DFT results

Compound	Space group	Case	Functional	Remark	Result	lab value
SrFeBi2O6	No. 146	spins parallel	HSE	-	calculated band gap 0.44 eV	-
YNi2Ga	No. 194	-4.5% biaxial strain in the (0001) plane	r²SCAN	-	density of states within about 0.2 eV of the Fermi energy 0.608 states/eV per atom; E_strain 58.19 meV atom⁻¹; half-trace of the in-plane stress tensor (compression negative) -12.44 GPa	-
MoSi2	Cmcm	-	PET-OMat-S (machine-learned potential)	-	volume 13.8 Å^3/atom	MoSi2 (I4/mmm): volume = 13.42 Å³/atom (diffraction)
K7Au5Sb4O16	No. 3	on the lattice of K7Ag5Sb4O16	GGA-PBEsol	-	mean nearest-neighbour (NN) spacing 2.144 Å; Au-site bond length averaged over the 2 nearest neighbours 2.074 Å	-
C10H24Cu2N4O8	No. 2	-	CHGNet 0.3.0+D3(BJ) (machine-learned potential)	not the ground state	minimum optical phonon frequency ω_min at the Γ point (imaginary modes negative) 44.31 cm^-1	-
TiPdGe	No. 62	-	revTPSS	-	volume 15.2 Å^3/atom	TiPdGe (P-62m): volume = 15.52 Å³/atom (293 K, diffraction)
La2NiCu	No. 11	-	r²SCAN	-	volume 24.0 Å^3/atom	-
Hf2TaS5Te	No. 156	-	HSE	-	density of states within about 0.2 eV of the Fermi energy 0.251 states/eV per atom	-
CuRh2Se4	No. 227	-2.25% biaxial strain in the (100) plane	MACE-MPA-0 (machine-learned potential)	-	E_strain 8.368 meV atom⁻¹; half-trace of the in-plane stress tensor (compression negative) -2.994 GPa	-
WMg6	No. 225	-	optB88-vdW	-	volume 22.0 Å^3/atom	-
Mo3Ge	No. 221	-	PBEsol+SOC	-	density of states within about 0.2 eV of the Fermi energy 0.913 states/eV per atom	-
NaNCO	Cm	-	rVV10	-	electron effective mass m* 0.65 m_e	-
RuPt	No. 123	-	r²SCAN-L	-	density of states within about 0.2 eV of the Fermi energy 1.465 states/eV per atom; Fermi velocity averaged over the Fermi surface 4.467 10⁵ m/s	-
Mg3Al2P4	No. 15	at 1.5 GPa	DD-PBE0	-	energy at which optical absorption first reaches 10 per micrometre 3.308 eV; reflectance at 589 nm 26.84 %; refractive index n (λ = 589 nm) 3.150; absorption index k at 589 nm 0.000; refractive index n (λ = 193 nm) 1.821; absorption index k at 193 nm 2.890	-
Sc3CoPt2	No. 123	+1.5% biaxial strain in the (001) plane	SCAN	doubtful	spin polarisation near the Fermi level 27.04 %; maximum site-projected spin moment 1.418 μB	-
Ti2IrPtNi2Ga2	No. 115	-	r²SCAN	-	volume 13.7 Å^3/atom	-